Formula  Space group  System  Theory  Result  observed
FeSbO4 (ferric antimonate)  I41md  -  r2SCAN, Reuss's bound at 300 K  r2SCAN-calculated K_Reuss at 300 K 194.7 GPa  -
Ca3Pd7As4  C2/m  (100) surface  r2SCAN meta-GGA  work function Φ 3.96 eV  -
Ba2HBr2F  P4/nmm  -  HSE06 hybrid DFT  theoretical direct gap Eg^dir 4.68 eV  -
MgCrF6  R-3  -  r2SCAN+U  shear modulus 36 GPa; E-modulus 76 GPa  -
Mn2YGe2  I4/mmm  -  PBEsol+DMFT at 600 K with a fixed double counting, paramagnetic  gap in the paramagnetic DMFT spectral function 0.0 eV; largest single-axis instantaneous local moment from dynamical mean-field theory 3.31 μ_B; max. long-lived local moment mz (DMFT, PM phase) 3.02 μ_B  -
Sc4HfN4  I4/m  -  r2SCAN meta-GGA  shear modulus 127 GPa; E-modulus 309 GPa  -
Ba3P2S8 (barium tetrathiophosphate)  P-3m1  -  r2SCAN meta-GGA  density 3.60 g/cm³; signed distance to the hull of all other phases (positive above) 7 meV/atom; E_coh 4.30 eV per atom  -
Si2H2S3  P-421c  -  r2SCAN+D4  formation energy from the elements -0.51 eV per atom  -
SnHgTl2Se4  I-42m  -  AFQMC on cohesion (against r2SCAN)  AFQMC correction to E_coh 0.13 eV per atom  -
Dion–Jacobson Nb3Sr2RbO10  -  -  HSE06 hybrid DFT  mean atomic volume 14.7 Å³ per atom  volume = 14.48 Å³/atom (diffraction)
YNi5  P6/mmm  -  r2SCAN meta-GGA  density 7.99 g/cm³; signed distance to the hull of all other phases (positive above) -29 meV/atom; E_coh 4.86 eV per atom; N(EF) 0.72 per eV per atom  density = 7.76 g/cm³ (CaCu5 type, X-ray density from lattice constants)
anti-bixbyite trizinc dinitride  -  -  r2SCANh  theoretical Eg 0.77 eV  Zn3N2 (cubic, Ia-3): band gap = 1.23 eV (film)
SrBaNI  R-3m  -  r2SCAN+rVV10  mean atomic volume 28.8 Å³ per atom  -
SnLi2Se3  Cc  -  r2SCAN meta-GGA  net magnetic moment μ 0.00 μB/atom  -
NbLaNaKO5  P4/nmm  -  r2SCAN meta-GGA  compression modulus 79 GPa  -
Ti4CN2  Cmcm  -  r2SCAN meta-GGA  density 5.19 g/cm³; signed distance to the hull of all other phases (positive above) 94 meV/atom; E_coh 6.56 eV per atom; N(EF) 0.27 per eV per atom  -
HgHf  P4/nmm  -  optB86b-vdW  Hf d partial density of states at the Fermi level 1.18 per eV per Hf atom  -
BiRh3Mg2  P-3m1  -  r2SCAN meta-GGA  net magnetic moment μ 0.00 μB/atom  -
Ge2SeS  P21/m  -  r2SCAN+rVV10  shear modulus 22 GPa; E-modulus 52 GPa  -
La4BiTe3  I4/mmm  (001) surface  r2SCAN+rVV10  surface formation energy 0.62 J m⁻²  -
InP (indium monophosphide)  -  -  HSE06 hybrid DFT  theoretical direct gap Eg^dir 1.36 eV; theoretical SOC-corrected band gap 1.32 eV  band gap = 1.35 eV (sphalerite, at Γ), band gap = 1.34 eV (298 K)
NiFeO5P  Pnma  -  r2SCAN meta-GGA  mean atomic volume 10.7 Å³ per atom  volume = 10.75 Å³/atom (diffraction)
IrBiBa2O6  R-3  j: 0.3, double counting: following, bands: pbesol, kelvin: 600  PBEsol+DMFT at 600 K with J = 0.3 eV  proportion of states on the magnetic ions at the poorer edge of the DMFT band gap, defined as 0 if the gap is absent or set by a broad band 0.00 %  -
Pt12Si5  I4/m  (110) surface  r2SCAN meta-GGA  work function Φ 5.10 eV  -
Cs2N3Cl  P4/mbm  (001)-oriented surface  r2SCAN+rVV10  surface formation energy 0.35 J m⁻²  -
CaZrN2  R-3m  -  HSE06 hybrid DFT  theoretical Eg 1.40 eV  -
ScHBr2  Immm  -  r2SCAN meta-GGA  compression modulus 16 GPa  -
Ti3MgO6  R-3  -  r2SCAN+U  maximum local magnetic moment 0.45 μ_B; μ0M 0.00 T; FM stabilisation energy against the most favourable competing order -23 meV per magnetic atom  -
Cs2HfO3  Cmcm  -  G0W0 with the Bethe-Salpeter equation (from r2SCAN)  theoretical optical gap E_opt from G_0W_0 plus the Bethe-Salpeter equation 5.37 eV; G0W0-BSE energy of the first direct exciton 5.39 eV; theoretical exciton binding energy Eb accounted for in the optical band gap 0.84 eV  -
Au4Sb2O5  Pnna  -  r2SCAN meta-GGA  compression modulus 46 GPa  -
Al2ZrGe  I4/mmm  -  OFR2  shear modulus 69 GPa; E-modulus 172 GPa  -
Ti2ScN2  Immm  -  r2SCAN meta-GGA  compression modulus 181 GPa  -